{"formula": "TiMoTe4", "sg": "P2/m", "xc": "GAM", "computed E_gap [eV]": 0.00}
{"formula": "ordered Cd0.25Hg0.75S", "sg": "P-43m", "case": "-1.5% biaxial strain in the (110) plane", "xc": "MACE-MPA-0+D3(BJ) (machine-learned potential)", "total energy per atom referenced to zero strain [meV atom⁻¹]": 2.718, "average of the two in-plane principal stresses (tension taken as positive) [GPa]": -1.110}
{"formula": "Co13Ti3", "sg": "P-6m2", "xc": "r²SCAN", "remark": "doubtful", "average DOS within approximately ±0.4 eV of the Fermi level [states/eV per atom]": 0.747, "spin polarisation near the Fermi level [%]": -71.99, "maximum local spin moment [Bohr magnetons]": 1.926}
{"formula": "Ni2LaS4", "sg": "I4_1/a", "case": "no spin", "xc": "optB88-vdW", "remark": "doubtful: it includes the strain energy of another functional's geometry", "energy with respect to the ferromagnetically initialized state [meV per Ni atom]": 16.69}
{"formula": "C8H10N2", "sg": "P2_1/c", "xc": "r²SCAN", "m_e* [m_e]": 1.55}
{"formula": "GaCo4Fe8Ge3", "sg": "P-43m", "xc": "GGA-PBEsol", "volume [Å³/atom]": 11.2}
{"formula": "Al2CuNiCo", "sg": "P3m1", "case": "at 9 GPa", "xc": "LDA", "average DOS within approximately ±0.2 eV of the Fermi level [states/eV per atom]": 0.530}
{"formula": "C4H5N3O5", "sg": "P-1", "case": "-3.6% biaxial strain in the (001) plane", "xc": "r²SCAN+D4", "volume [Å³/atom]": 9.2, "measured": "unstrained C4H5N3O5 (P-1): volume = 9.84 Å³/atom (170 K, diffraction)"}